DFT results

| Formula | Space group | Case | Theory | Elastic constant C33 [GPa] | Elastic constant C44 [GPa] | Poisson's ratio (Hill average) | Longitudinal speed of sound in a polycrystal [km/s] | Transverse speed of sound in a polycrystal [km/s] | Elastic Debye temperature [K] | lab value |
|---|---|---|---|---|---|---|---|---|---|---|
| tetragonal NaAlSi | P4/nmm, #129 | at 2 GPa | DFT (PBEsol) | 84.08 | 25.33 | 0.308 | 6.119 | 3.222 | 397.8 | NaAlSi (tetragonal anti-PbFCl type, P4/nmm) at ambient pressure: Debye temperature 385 K (calorimetric, low-temperature heat capacity) |
| ScAlN2 | P-4m2 | - | DFT (PBEsol) | 226.5 | 70.26 | 0.346 | 8.547 | 4.147 | 601.4 | - |